Calculated properties

compound; symmetry; system; functional; remark; result; experimental value
InAlPAs; R3m; (11-20) surface, 12.2 Å film; DFT-PBEsol; -; surface energy γ 0.63 J/m²; -
Ti2N2ClBr; Pmm2, No. 25; Te atom occupying a Br lattice site, 1 out of 4; PBE+D3(BJ); -; "lattice constant a 3.258 Å; lattice constant b 3.954 Å; cell parameter along the c axis 8.200 Å; ⟨d⟩ from the doped site to its 2 NNs 2.776 Å; volume change per atom 1.678 %"; -
AlTaO4; C2/c; (010) surface, 10.0 Å film; HSE06@PBE; -; calculated minimum direct band gap 5.179 eV; -
WNbC2(110); P4/mmm, No. 123; 8.8 Å thick; DFT-PBEsol; -; density of states N(E) averaged over approximately E_F ± 0.2 eV 0.529 states/eV per atom; -
HfSSe; C2/m; sheet, 3 layers; PBE+D3(BJ); -; harmonic average of the effective mass of holes over crystal directions 0.211 m_0; -
Sb2Se2Te; R-3m, No. 166; 2D slab, 2L; DFT-HSE06; -; IP 5.54 eV; -
InCdScO4; R3m, No. 160; Pb atom occupying an In lattice site, 1 out of 4; DFT (LDA); doubtful; "total spin moment m_s of the cell 0.108 Bohr magnetons; maximum site-projected spin moment 0.016 Bohr magnetons"; -
Zr3HfO8; P-4m2, No. 115; N atom occupying an O lattice site (site 2 of 4), doped with 6.25% nitrogen; DFT-PBE; -; "total spin moment m_s of the cell 1 Bohr magnetons; maximum site-projected spin moment 0.517 Bohr magnetons"; -
SnBeAs2(11-20); R3m, No. 160; 4.0 Å thick; DFT-HSE06; -; E_vac − E_CBM 4.18 eV; -
4H-Ag(0001); P6_3/mmc, No. 194; 16.9 Å thick; WC; doubtful: it includes the strain energy of another functional's geometry; surface energy γ 0.97 J/m²; Ag (Fm-3m): mean surface energy 1.14 J/m² (crystal-vapor)
ZnMg2O3; C2/m, No. 12; neutral O monovacancy (next to 3 Mg and 3 Zn), biaxially strained by -1% in the (11-20) plane ({110} in cubic notation), cell of 24 atoms, elemental reference states; DFT-PBEsol; -; formation energy 5.31 eV; -
VLi6Br4Cl4; I4/mmm, No. 139; -; DFT-PBE; -; maximum site-projected spin moment 2.543 Bohr magnetons; -
TaW2; Fmmm; -; PET-OMat-S (machine-learned potential); -; volume 16.8 Å³/atom; -
Ru2NbTa(110); P4/mmm, No. 123; 6.4 Å thick; DFT-PBEsol; -; work function Φ 4.69 eV; -
LuTaO4; P2/c; (001) surface, 7.9 Å film; DFT-PBE; -; "average nearest-neighbor distance 1.948 Å; film thickness (nucleus to nucleus) 7.043 Å; shortest nearest-neighbor distance 1.844 Å"; -
TiCuK2S4; P-6m2, No. 187; F atom occupying a S lattice site (next to 3 Cu), 1 out of 16; DFT-PBEsol; -; "density of states N(E) averaged over approximately E_F ± 0.4 eV 0.403 states/eV per atom; total spin moment m_s of the cell 0.001 Bohr magnetons; maximum site-projected spin moment 0.000 Bohr magnetons"; -
Pd(110); Fm-3m, No. 225; 21.9 Å thick; DFT (LDA); -; work function Φ 5.22 eV; work function 5.2 eV ((110) face)
monoclinic GaInO3; C2/m, No. 12; -; DFT-PBE; -; "G_VRH 55.02 GPa; VRH Young's modulus 144.8 GPa; ν_H 0.316; isotropic aggregate V_P 5.834 km/s; polycrystalline transverse sound velocity 3.025 km/s; Debye temperature from elastic wave velocities 430.4 K"; -
Zr2Se2TeS; -; 2D slab; DFT-PBE; doubtful; work function Φ 5.05 eV; -
Al2GaScP4; P4/mmm, No. 123; -; SevenNet-0 (machine-learned potential); -; volume 17.2 Å³/atom; -
Ti2HfN3; P-3m1, No. 164; -; DFT-PBEsol; -; formation enthalpy -1.88 eV atom⁻¹; -
rhombohedral graphite (C); R-3m; sheet, 5 layers; DFT (LDA); doubtful; work function Φ 4.52 eV; C (graphene, P63/mmc): work function 4.34 eV (monolayer, film)
Zn3Li(0001); P6_3/mmc, No. 194; 6.6 Å thick; DFT-r2SCAN; -; density of states N(E) averaged over approximately E_F ± 0.2 eV 0.361 states/eV per atom; -
ZnCuSe2; R3m, No. 160; In atom occupying a Cu lattice site, 1 out of 7; DFT-PBE; -; ΔE_sub -1.54 eV; -
β-Ge3N4; P63/m; (0001) surface, 7.8 Å film; DFT-PBE; -; IP 5.94 eV; -
AlPt2Mg; -; film, in (001) orientation,, ~10 Å thick, indexed on the ordered crystal's axes; optB88-vdW; -; work function Φ 3.80 eV; -
BaTeO3; P2_1/m, No. 11; -; WC; -; calculated bandgap energy 2.61 eV; optical gap 3.8 eV (from a Tauc plot for direct transitions, at an unstated temperature, by diffuse reflectance, on a powder)
HfBr4; P2/c; -; PET-OMAD-S+D3(BJ) (machine-learned potential); -; formation enthalpy -1.65 eV atom⁻¹; HfBr4 (Pa-3): formation enthalpy -767.3 kJ/mol (298.15 K)
Zr2CN; R-3m, No. 166; B atom occupying a C lattice site, doped with 25% boron; DFT-PBE; -; density of states N(E) averaged over approximately E_F ± 0.4 eV 0.257 states/eV per atom; -
wurtzite AlN(10-10); P6_3mc, No. 186; 13.5 Å thick; SevenNet-0+D3(BJ) (machine-learned potential); -; surface energy γ 2.56 J/m²; -
Hf5S8Se2; P-3m1, No. 164; -; DFT-PBE; -; "calculated widest gap in the density of states around E_F 0.488 eV; calculated energy gap between occupied and unoccupied states 0.488 eV"; HfS1.6Se0.4 (alloy, P-3m1): band gap 1.73 eV (300 K, optical absorption edge)
ZnMgF4; Cmmm, No. 65; -; PET-MAD-S 1.6+D3(BJ) (machine-learned potential); -; formation enthalpy -3.25 eV atom⁻¹; -